DFT results

B11 TiAg [P4/nmm] | hybrid DFT (HSE06) | volume 17.3 Å³ per atom [measured: TiAg (P4/mmm): volume 17.17 Å³/atom (diffraction)]
SnPt3S4Se2Te2 [P1] | r²SCAN+D3(BJ) | volume 22.3 Å³ per atom
orthorhombic Fr₂Mn₂BrCl₅ [No. 38], uniaxial strain ∥ [100]: +0.8% | DFT (PBEsol) (remark: not the ground state) | volume 29.4 Å³ per atom
tetragonal LaCo₅Al₂ [No. 139] | DFT (r2SCAN) | volume 13.4 Å³ per atom
orthorhombic KAu₂PSe₄ [No. 23], at 1.5 GPa | HISS | volume 26.8 Å³ per atom
M-type lutetium orthotantalate [No. 15], uniaxial strain ∥ [001]: -1% | PET-MAD-S 1.6 (machine-learned potential) | volume 11.7 Å³ per atom [measured: unstrained LuTaO4 (P2/c): volume 11.92 Å³/atom (diffraction)]
hexagonal Hf₄GeC₂S [No. 187] | PET-OMat-S (machine-learned potential) | volume 15.5 Å³ per atom
rhombohedral CdZn₄Se₄Te [No. 160], +1.6% biaxial strain parallel to (112̄0) | r²SCAN+SOC | volume 25.5 Å³ per atom
monoclinic Li₂HgSnSeTe₃ [No. 8], uniaxial strain ∥ [010]: +0.8% | PET-OMat-S (machine-learned potential) | volume 32.0 Å³ per atom
cubic Pt₃Al [No. 221], -2.4% biaxial strain parallel to (001) | PET-OMAD-S (machine-learned potential) | volume 14.2 Å³ per atom
rhombohedral aluminium nitride (AlN) [No. 160] | MEAM (force field) | volume 10.4 Å³ per atom [measured: AlN (P63mc): volume 10.43 Å³/atom (diffraction)]
monoclinic Sc₂InN₃ [No. 12] | PET-OMAD-S (machine-learned potential) | volume 11.6 Å³ per atom
orthorhombic NbGa [No. 63] | hybrid DFT (HSE06) | volume 16.4 Å³ per atom
trigonal V₄CN [No. 164] | AM05 | volume 10.4 Å³ per atom
tetragonal ordered Mg₀.₅Hg₀.₅Te [No. 115] | DFT (PBEsol) | volume 34.0 Å³ per atom
monoclinic BaGeAs₂O₈ [No. 12] | DFT (PBEsol) | volume 13.9 Å³ per atom
tetragonal MgCd₂S₃ [No. 119], uniaxial strain ∥ [001]: +0.5% | DFT (PBEsol) | volume 24.0 Å³ per atom
rhombohedral potassium lanthanum sulfide (KLaS₂) [No. 166], uniaxial strain ∥ [11̄00]: -3% | PET-OMat-S (machine-learned potential) | volume 29.0 Å³ per atom [measured: unstrained KLaS2 (R-3m): volume 28.79 Å³/atom (300 K, diffraction)]
hexagonal dilithium peroxide (LiO) [No. 187], at 8 GPa | WC | volume 7.6 Å³ per atom [measured: LiO (P63/mmc) at ambient pressure: volume 8.37 Å³/atom (diffraction)]
rhombohedral Mg₂Zn₂Se₃Te [No. 160] | DFT (r2SCAN) | volume 26.0 Å³ per atom
trigonal Ba₃Au₂Zn₂As₄ [No. 164] | DFT (PBEsol) | volume 25.4 Å³ per atom
InAl5 [P4/mmm] | hybrid DFT (HSE06) | volume 18.1 Å³ per atom
trigonal CsTlHfF₆ [No. 149] | DFT (r2SCAN) | volume 23.7 Å³ per atom
cubic Y₂CuGa [No. 225] | N12-SX | volume 22.1 Å³ per atom